DFT results

ordered In0.5Al0.5Sb (space group #160), applied [1-100]–[0001] shear of +4.5% / GGA-PBE / strain energy per atom 4.279 meV per atom / shearing stress 0.907 GPa
ordered Ge1.5Sn1.5N4 (space group #6), ε_[001] = -1%, uniaxial / GGA-PBE (remark: doubtful) / hole conductivity effective mass (directional harmonic mean) 1.462 m_0
SC16 copper(I) bromide, external pressure of 6 GPa / GGA-PBEsol (remark: without LO-TO splitting) / maximum zone-center phonon frequency (no LO-TO splitting) 237 cm-1 [measured: CuBr (F-43m) at ambient pressure: highest zone-centre phonon = 138 cm⁻¹ (single crystal, 80 K, Raman)]
BaCa2Sb2 (space group #36) / PBE+D3 / average volume per atom 36 Å^3/atom